{"formula": "NaAgO2", "sg": "C2/c", "xc": "LDA", "theoretical band gap [eV]": 1.01}
{"formula": "PtZn3", "sg": "Pmm2", "xc": "HSE06", "theoretical band gap [eV]": 0.00}
{"formula": "Y2Ir2Cu", "sg": "Immm", "xc": "HSEsol", "theoretical band gap [eV]": 0.00}
{"formula": "wurtzite beryllium oxide", "sg": "P6_3mc", "measured": "band gap = 10.6 eV", "xc": "MN12-SX", "theoretical band gap [eV]": 9.59}
{"formula": "CV2", "sg": "P-3m1", "case": "-1.2% uniaxial strain parallel to [11-20]", "measured": "unstrained VC0.5 (alloy, orthorhombic, Pbcn): band gap = 0 eV (a metal, no gap)", "xc": "r²SCAN", "theoretical band gap [eV]": 0.00}
{"formula": "magnesium germanium nitride", "sg": "I-42d", "case": "(110) in-plane biaxial strain of -2.4%", "measured": "MgGeN2 (Pna21): band gap = 4.28 eV (film, optical transmittance)", "xc": "HSE06", "theoretical band gap [eV]": 4.15}
{"formula": "Sc2Ag3", "sg": "I4/mmm", "case": "5 GPa", "xc": "HSE06", "theoretical band gap [eV]": 0.00}
{"formula": "Sc2BiSb5S12", "sg": "P1", "xc": "GW (G0W0 from HSE06)", "theoretical band gap [eV]": 2.84}
{"formula": "Ba2Sr2InGa3Al4", "sg": "I4mm", "case": "under +1.5% shear between [110] and [001]", "xc": "HSE06", "theoretical band gap [eV]": 0.00}
{"formula": "Ga4PSb3", "sg": "R3m", "xc": "PBEsol", "theoretical band gap [eV]": 0.00}
{"formula": "wurtzite indium phosphide", "sg": "P6_3mc", "case": "-2.4% equibiaxial strain in (11-20), other strain components zero", "measured": "InP (P63mc): band gap = 1.42 eV (nanostructure, 300 K, photoluminescence)", "xc": "HSE06", "theoretical band gap [eV]": 1.73}
{"formula": "RbKH2", "sg": "R3m", "xc": "r²SCAN", "theoretical band gap [eV]": 3.64}
{"formula": "ScInAl2N4", "sg": "R-3m", "case": "-3.6% biaxial strain in the (0001) plane", "xc": "r²SCAN", "theoretical band gap [eV]": 1.53}
{"formula": "La3P2", "sg": "C2/m", "xc": "HSE06", "theoretical band gap [eV]": 0.00}
{"formula": "Be2SSe", "sg": "P-4m2", "xc": "HSE06", "theoretical band gap [eV]": 3.43}
{"formula": "TiMo2Pt", "sg": "Ama2", "xc": "HSE06", "theoretical band gap [eV]": 0.00}